AgSbS<sub>2</sub> (Cmc2<sub>1</sub>) by r2SCAN+rVV10 → ρ<sub>calc</sub> 5.22 g/cm3, decomposition energy ΔE<sub>d</sub> (compound minus competing phases) 52 meV atom⁻¹, crystal binding energy relative to isolated atoms 3.24 eV per atom [experiment: AgSbS2 (miargyrite, C2/c): density = 5.25 g/cm³ (specific gravity of mineral)]
Ba3WO5Cl2 (Imm2) by r2SCAN+rVV10, for one domain at 0 K → absolute value of the piezoelectric charge constant d<sub>33</sub> along the c axis 28.9 pC/N
NaK<sub>3</sub>S<sub>3</sub>Cl<sub>2</sub> (Pmn2<sub>1</sub>) by r2SCAN+rVV10 → magnetization M 0.00 Bohr magnetons per atom
RhLiSeS (P3m1), carriers: holes by PBEsol, with HSE06's band energies → acoustic-phonon contribution to the hole resistivity, to the nearest 5% 0.0 %, hole DOS effective mass from the HSE06 band structure 2.45 m₀
BaIBr (Pnma) by hybrid DFT (HSE06) → theoretical minimum direct band gap 4.44 eV [experiment: band gap = 5.58 eV (measured exciton peak)]
Zn<sub>4</sub>P<sub>2</sub>Se (I-4m2), gap: HSE06, wavelength: 589, thickness: 500 by r2SCAN with independent particles and HSE06's gap, at long wavelengths → zero-frequency IPA refractive index n(0) 3.06, static birefringence Δn (IPA) 0.052
AuPd<sub>2</sub>Y (P4/mmm) by DFT (r2SCAN) → E<sub>form</sub> -0.87 eV per atom
RbF<sub>3</sub> (R-3m) by r2SCAN+rVV10 → ε<sub>s</sub> 6.4
NaCsO<sub>2</sub> (P6<sub>3</sub>/mmc) by DFT (r2SCAN) → magnetization M 0.00 Bohr magnetons per atom
ScCoSr<sub>2</sub>PO<sub>3</sub> (P4/nmm) by r2SCAN, for the best-conducting or the mean polarisation → interband onset energy (interband ε₂ = 1, best-conducting or average polarisation) 0.89 eV
Na2CuSb (Cmcm), temperature: 600, doping: 19 by scattering in proportion to the density of states in r2SCAN → Seebeck coefficient at 600 K and an electron concentration of 10¹⁹ cm⁻³ (scattering rate proportional to the DOS) -235 uV/K, Seebeck coefficient at 600 K and a hole concentration of 10¹⁹ cm⁻³ (scattering rate proportional to the DOS) 278 uV/K
ScTeI (Pmmn) by vdW-DF3-opt2 → average volume per atom 32.9 Å³ per atom
Cu<sub>9</sub>P<sub>4</sub> (Pm-3m) by DFT (r2SCAN) → ρ<sub>calc</sub> 6.83 g/cm3, decomposition energy ΔE<sub>d</sub> (compound minus competing phases) 43 meV atom⁻¹, crystal binding energy relative to isolated atoms 3.81 eV per atom, density of states at the Fermi energy 0.28 per eV per atom
TiO<sub>2</sub>(B) (C2/m) by vdW-DF3-opt2 → average volume per atom 11.9 Å³ per atom [experiment: TiO2 (P42/mnm): volume = 10.40 Å³/atom (diffraction)]
LiZr2Te3 (R3m) by DFT (r2SCAN) (remark: the magnetic order is undecided) → magnetization M 0.03 Bohr magnetons per atom
H<sub>2</sub>B<sub>2</sub>P<sub>2</sub>O<sub>9</sub> (C2) by DFT (r2SCAN) → E<sub>form</sub> -2.16 eV per atom
Ti2NaCO2 (#164) by DFT (PBEsol) → electrical resistivity of a square nanowire 8 nm wide at 300 K 25.2 μΩ-cm
LiSi<sub>8</sub> (Amm2) by DFT (r2SCAN) → average volume per atom 18.4 Å³ per atom
NbSe2Br2 (P-1) by hybrid DFT (HSE06) → theoretical minimum direct band gap 1.78 eV
TlCuTh (P6<sub>3</sub>mc) by DFT (r2SCAN) → ρ<sub>calc</sub> 11.64 g/cm3, decomposition energy ΔE<sub>d</sub> (compound minus competing phases) 45 meV atom⁻¹, crystal binding energy relative to isolated atoms 4.18 eV per atom, density of states at the Fermi energy 0.24 per eV per atom
TiLi<sub>4</sub>GeO<sub>6</sub> (Cm) by DFT (r2SCAN) → ρ<sub>calc</sub> 3.13 g/cm3, decomposition energy ΔE<sub>d</sub> (compound minus competing phases) 40 meV atom⁻¹, crystal binding energy relative to isolated atoms 5.12 eV per atom
ZnCd<sub>2</sub>TeO<sub>6</sub> (P-1) by r2SCAN+rVV10 → E<sub>form</sub> -1.39 eV per atom
CaLuBe2B2 (P-6m2) by DFT (r2SCAN) → average volume per atom 13.9 Å³ per atom
ThCr2Si2-type Ni<sub>2</sub>PrAs<sub>2</sub> (I4/mmm) by DFT (r2SCAN) → average volume per atom 16.8 Å³ per atom
BeCs<sub>2</sub>GeSe<sub>4</sub> (Fddd) by r2SCAN+rVV10 → theoretical E<sub>P</sub> at the smallest direct gap 0.01 eV
In<sub>2</sub>PdY (Cmcm), wavelength: 633, thickness: 10 by PBEsol, for the best-conducting or the mean polarisation → energy ħω_pl of the lowest plasma resonance (highest-conductivity or mean polarisation) 12.07 eV
LaAgCs<sub>2</sub>F<sub>6</sub> (Fm-3m) by DFT (r2SCAN) → ρ<sub>calc</sub> 4.89 g/cm3, decomposition energy ΔE<sub>d</sub> (compound minus competing phases) 61 meV atom⁻¹, crystal binding energy relative to isolated atoms 4.49 eV per atom
Zr<sub>3</sub>La<sub>2</sub>O<sub>9</sub> (P-1) by DFT (r2SCAN) → ρ<sub>calc</sub> 6.14 g/cm3, crystal binding energy relative to isolated atoms 7.37 eV per atom
CuSe (F-43m) by DFT (PBEsol) → magnetization M 0.00 Bohr magnetons per atom
MnF<sub>4</sub> (P4<sub>3</sub>32) by r2SCAN+U → magnetization M 0.60 Bohr magnetons per atom
NiZrSiAs (P4/nmm) by DFT (r2SCAN) → theoretical bandgap 0.00 eV
SnZnCu<sub>2</sub>S<sub>4</sub> (I-4) by hybrid DFT (HSE06) → theoretical bandgap 1.34 eV